Computed values

## LiF [Fm-3m]
TPSS results
calculated band gap: 9.68 eV
observed: band gap = 13.7 eV (single crystal, direct)

## Pb<sub>2</sub>ZrTiO<sub>6</sub> (PZT 50/50) [I4mm], -1.5% (001) biaxial strain
PBEsol results
lowest optical phonon at the zone centre (negative if imaginary): 16.95 cm⁻¹
mean electronic relative permittivity: 6.733
long-wavelength refractive index (mean over directions): 2.595
birefringence (extraordinary less ordinary index): -0.082
observed: PbZr0.5Ti0.5O3 (alloy, P4mm): refractive index = 2.54 (film, ellipsometry at 633 nm); PbZr0.5Ti0.5O3 (perovskite, P4mm): electronic permittivity = 5.64 (film, spectroscopic ellipsometry)

## NiO (nickel(II) oxide) [P4/nmm]
rev-vdW-DF2 results
volume: 10.4 Å³ per atom
observed: NiO (Fm-3m): volume = 9.11 Å³/atom (diffraction)

## Fe<sub>3</sub>Nb<sub>2</sub>Si [P-3m1]
PBE results
volume: 13.3 Å³ per atom

## Ni<sub>4</sub>GeSi<sub>3</sub> [Pm]
MACE-MPA-0 (machine-learned potential) results
shear modulus (Hill average): 70.31 GPa
Young's modulus (Hill average): 183.5 GPa

## bcc Fe [Im-3m]
LDA results
net moment: 1.95 μB per atom
observed: saturation moment per atom = 2.22 μB (from saturation magnetisation)

## VMoS<sub>2</sub>Se<sub>2</sub> [P3m1], (0001) biaxial strain, ε<sub>∥</sub> = +3%, ε<sub>⊥</sub> = 0
PBE+D3(BJ) results
largest spin moment on one atom: 0.758 μB
energy relative to the unstrained cell: 21.64 meV/atom
mean in-plane stress, positive in tension: 6.227 GPa

## ordered InGa0.5Al0.5O3 [P-6m2], under biaxial strain of +2% in the (11-20) plane, other dimensions fixed
MACE-MPA-0 (machine-learned potential) results
energy relative to the unstrained cell: 10.39 meV/atom
mean in-plane stress, positive in tension: 6.870 GPa

## ZnMgO<sub>2</sub> [R-3m]
PBE results
lowest optical phonon at the zone centre (negative if imaginary): 151.2 cm⁻¹
mean electronic relative permittivity: 4.066
long-wavelength refractive index (mean over directions): 2.017
birefringence (extraordinary less ordinary index): -0.015

## LuCsS<sub>2</sub>O<sub>8</sub> [C2/m]
PBE+D3(BJ) results
mean electron mass: 0.73 electron masses

## MnTiSi<sub>2</sub> [P2<sub>1</sub>], uniaxial [001] strain of -0.5%
PBEsol results
net moment: 0.12 μB per atom

## MoSSe [P-3m1]
r2SCAN+rVV10 results
energy of formation: -0.89 eV per atom

## B2 ruthenium aluminide [Pm-3m]
MACE-MPA-0 (machine-learned potential) results
bulk modulus: 190 GPa
observed: bulk modulus = 208 GPa

## NiTi<sub>7</sub>Si<sub>8</sub> [Pm], -2.4% (001) biaxial strain
SevenNet-l3i5 (machine-learned potential) results
energy relative to the unstrained cell: 14.62 meV/atom
mean in-plane stress, positive in tension: -6.991 GPa

## Zr<sub>3</sub>HfC<sub>4</sub> [Pm-3m]
LAK results
remark: doubtful: it includes the strain energy of another functional's geometry
energy of formation: -0.99 eV per atom

## WSSe, sheet
PBE results
remark: doubtful
electron affinity: 3.34 eV

## PtRu<sub>4</sub> [P-3m1]
PBE results
density of states within about 0.2 eV of the Fermi level: 0.992 states/eV per atom

## Cd<sub>3</sub>STe<sub>2</sub> [P-3m1]
PBEsol results
energy of formation: -0.31 eV per atom

## Ga2S2Te [I41md], at 1 GPa
HSE06@PBE results
calculated band gap: 2.78 eV

## rutile tin dioxide, +1% (110) biaxial strain
LDA results
volume: 11.9 Å³ per atom
observed: unstrained SnO2 (P42/mnm): volume = 11.97 Å³/atom (diffraction)

## Mn<sub>2</sub>SbPb [P-6m2], +2% (0001) biaxial strain
MS2 results
density of states within about 0.2 eV of the Fermi level: 0.431 states/eV per atom
mean Fermi velocity: 5.967 10⁵ m/s
spin polarisation near the Fermi level: 1.65 %
largest spin moment on one atom: 3.574 μB

## YTaO4 [Imm2]
PET-OMAD-S (machine-learned potential) results
energy relative to the Pmn21 order: -0.919 meV/atom

## Bi<sub>4</sub>Au [Ccce], fixed AuSn<sub>4</sub> cell
r2SCAN results
remark: doubtful
density of states within about 0.2 eV of the Fermi level: 0.461 states/eV per atom

## scheelite calcium tungstate
PBE results
density: 5.875 g/cm³
mean distance to the nearest neighbour: 1.919 Å
lattice constant a: 5.315 Å
lattice constant c: 11.52 Å
mean distance from the W site to its 4 nearest neighbours: 1.809 Å
observed: density = 6.06 g/cm³ (scheelite, 298 K), a = 5.25, c = 11.4 Å (scheelite)